NaZnAs (#194) was studied in MS2, where its volume equals 21 A^3/atom.
Within DFT (PBEsol), CaCd2GaAl (#5) is found to have a volume of 22 A^3/atom.
Ba2Pd2Si3Ge3 (C2) was studied in r2SCAN meta-GGA, where its volume equals 21 A^3/atom.
Within PET-MAD-S 1.6 (machine-learned potential), Ga6AlAsSb6 (#44) is found to have a volume of 28 A^3/atom.
Y3LuZn2In2 (#107) was studied in HSE06 hybrid DFT, where its volume equals 24 A^3/atom.
Ca3SiO5 (#215) was studied in rigid-ion Morse (force field), where its volume equals 14 A^3/atom. Experimentally, Ca3SiO5 (Cm) has a volume of 13.36 Å³/atom (diffraction).
Cs2KWF6 (#225) was studied in DFT (PBEsol), where its volume equals 19 A^3/atom.
NaO3 (P21) (+1% uniaxial strain along [001]) was studied in DFT (PBEsol), where its volume equals 13 A^3/atom. In the lab, unstrained NaO3 (Imm2) shows a volume of 13.33 Å³/atom (diffraction).